Simulation summary

Ta6SnSb (#200) by DFT-LDA (remark: doubtful: it includes the strain energy of another functional's geometry) → mixing enthalpy with respect to Pm-3n Ta3Sb and Pm-3n Ta3Sn -4.417 meV/atom
In2AlP3 (I-4m2) by DFT (PBEsol) → a-axis lattice constant 4.059 angstrom, c-axis lattice parameter 17.19 angstrom, mass density 4.098 g/cm^3, average distance from each atom to its closest neighbor 2.461 angstrom
hexagonal diamond elemental silicon, +2.4% axial strain along [11-20] at fixed cross-section by LDA (VWN) (remark: doubtful: the gap is so narrow that the bands may be crossed or inverted) → calculated smallest direct gap 0.640 eV; vs expt.: unstrained Si (Fd-3m): smallest direct gap 3.4 eV (298 K, at Γ)
ordered AlSb0.25As0.75 (#121) by DFT (PBEsol) → hole eff. mass (directional harmonic avg.) 0.210 m0, G_Hill 36.12 GPa, Hill Young's modulus EH 91.79 GPa, C11 99.73 GPa, C12 50.20 GPa
CaZn5 (#191) by DFT (PBEsol) → density of states within about 0.2 eV of the Fermi energy 0.333 states/eV per atom, directionally averaged bare plasma frequency 6.229 eV, basal-plane Drude plasma energy ħω_p 5.893 eV, unscreened plasma frequency along c 6.851 eV, mean ρ0 × λ over crystal directions 11.74 10⁻¹⁶ Ω m², in-plane ρ0 × λ (⊥ c) 12.38 10⁻¹⁶ Ω m²
Ruddlesden-Popper distrontium titanate (#139), biaxially strained by -2% in the (001) plane by rigid-ion Morse (force field) → V/N 13.5 Å^3/atom; vs expt.: unstrained Sr2TiO4 (I4/mmm): volume 13.58 Å³/atom (diffraction)
Li3AuO (#221) by r2SCAN meta-GGA → mass density 6.457 g/cm^3, average distance from each atom to its closest neighbor 2.121 angstrom, a-axis lattice constant 3.917 angstrom, Li-site bond length averaged over the 2 nearest neighbours 1.959 angstrom
ordered ZnS0.5Te0.5 (#160), ε_[0001] = -0.5%, uniaxial by PET-MAD-S 1.6 (machine-learned potential) → V/N 23.9 Å^3/atom
ordered Hf0.25Ti0.75C (#221) by PET-OMAD-S (machine-learned potential) → speed of sound (shear waves, polycrystal) 4.479 km/s, Debye temperature (elastic) 672.5 K
α-germanium(II) telluride, biaxially strained by -2% in the (0001) plane by DFT-LDA → calculated Eg 0.30 eV; vs expt.: unstrained GeTe (R3m): optical gap 0.8 eV (crystalline, approximate absorption edge, probably Burstein-shifted above the true gap)
VAlB (#63), at the lattice parameters of MoAlB by rev-vdW-DF2 → density of states within about 0.2 eV of the Fermi energy 0.600 states/eV per atom
SrAlSiH (P3m1) by DFT (PBE) → V/N 19.2 Å^3/atom
gallium(III) antimonide, biaxially strained by +2% in the (001) plane by PBE+SOC → V/N 30.7 Å^3/atom
CaCuSe2 (#123) by revPBE → formation enthalpy -0.86 eV per atom
NbRuCo2 (#123) by DFT (PBEsol) → lowest ω_opt(Γ) (< 0 if imaginary) 162.7 cm⁻¹, ρab (phonon-limited, 300 K) 17.82 μΩ·cm, ρph(300 K) along c 13.93 μΩ·cm, electron-phonon coupling constant λ 0.510, mean free path of electrons at room temperature 5.536 nm
IrRhAl2 (#123) by PET-OMAD-S (machine-learned potential) → speed of sound (shear waves, polycrystal) 3.131 km/s, Debye temperature (elastic) 439.1 K